DFT results

Calculations on the strontium selenide SrSe3 in Pca2_1 with HSE06 yield a calculated smallest direct gap of 1.28 eV.
Calculations on the potassium thallium telluride KTlTe in Pnma with r2SCAN+rVV10 yield a ΔH_f of -0.8 eV atom⁻¹.
With r²SCAN, we obtain for anticotunnite Li2O a calculated smallest direct gap of 6.58 eV.
Calculations on the sodium bismuth sulfide NaBi3S5 in P-1 with r2SCAN+rVV10 yield a G of 24 GPa and a Young's modulus of 60 GPa.
Calculations on Zr10Rh9CuSn2Bi8 in P-4 with r²SCAN yield a G of 58 GPa and a Young's modulus of 151 GPa.
With r2SCAN+U, we obtain for LaMoO3 in Cmcm a volume per atom of 13 A^3/atom.
Calculations on GdBiFe2O6 in P21/m with HSE06, on the structure from r2SCAN, of the electrons alone, at long wavelengths yield a birefringence at the HSE06 level of 0.047 and a refractive index from the HSE06 hybrid functional of 2.440.
With HSE06, we obtain for intermetallic CsRbBi2 in P2_1/c a calculated smallest direct gap of 0.71 eV and a calculated electronic band gap E_g with SOC included of 0.46 eV.
With r²SCAN, we obtain for the calcium phosphide Ca2P in R-3m a ΔH_f of -1.0 eV atom⁻¹.
Calculations on the dysprosium protactinium nickel boride Dy3PaNi4B16 in I-4m2 with r²SCAN yield a volume per atom of 10 A^3/atom.
With r2SCAN+rVV10, we obtain for the intermetallic Sc2TcNi (110) surface in Fm-3m (non-spin-polarized) a γ_surf of 2.1 J/m².
With r²SCAN, we obtain for the zirconium titanium telluride ZrTiTe3 in R-3 a ΔH_f of -0.9 eV atom⁻¹.
Calculations on ZnIn6SiAs2Se9 in P3m1 with r2SCAN+rVV10 yield a lowest optical phonon frequency at Γ of 21 1/cm, an ω_max(Γ) with LO–TO splitting of 438 1/cm and a largest principal static dielectric constant of 9.7.
With r2SCAN, quasi-harmonic to first order, we obtain for intermetallic MnCu3 in P6_3/mmc a direction-averaged linear expansion coefficient α_L(300 K) computed with the r2SCAN functional of 16.1 ×10⁻⁶ K⁻¹, a linear thermal expansivity α averaged from 300 K to 1000 K using the r2SCAN meta-GGA of 16.7 ×10⁻⁶ K⁻¹, a Grüneisen γ (300 K, r²SCAN) of 2.00 and a (∂P/∂T)_V at 300 K (r2SCAN) of 6.37 MPa/K.
Calculations on CdZnGa3As3S2 in Cmc2_1 with HSE06 yield a calculated smallest direct gap of 1.37 eV.
Calculations on the intermetallic Ag5InSn (22-1) surface in C2/c with r²SCAN yield a γ_surf of 0.8 J/m².
With r²SCAN, we obtain for the magnesium scandium gallium sulfide MgScGaS4 in Pnma (non-spin-polarized) a volumetric mass density of 3.04 g/cc and a cohesive energy of the solid of 4.49 eV atom⁻¹.
With r2SCAN+rVV10, we obtain for the cesium yttrium cobalt sulfide CsYCoS3 in Cmcm a calculated E_g of 1.1 eV.
With HSE06, with r2SCAN's spin-orbit correction, we obtain for the barium cadmium sulfide BaCd4S5 in P-4m2 (wavelength: 355, thickness: 2000, diameter: 80, bias: 5, gap: HSE06, bands: semilocal) a calculated absorber energy bandgap (E_g) in the photodiode of 2.45 eV.
Calculations on Ba4HfAs4 in P-43n with r2SCAN+rVV10 yield an incompressibility of 41 GPa.
Calculations on Hg2CdZnSeS3 in Cm with r2SCAN+rVV10 yield a G of 17 GPa and a Young's modulus of 47 GPa.
Calculations on the ThRuAsO (114) surface in P4/nmm with r²SCAN yield a WF of 3.1 eV.
Calculations on Lu2Si2O7 in C2/m with r2SCAN, at 300 K with vibrations yield a vibrationally corrected r²SCAN volume at 300 K of 12.61 A^3/atom. Experiment gives it a volume of 12.51 Å³/atom (293 K, diffraction).
With HSE06, we obtain for intermetallic MoRu2Zn in Fm-3m a ΔH_f of -0.2 eV atom⁻¹.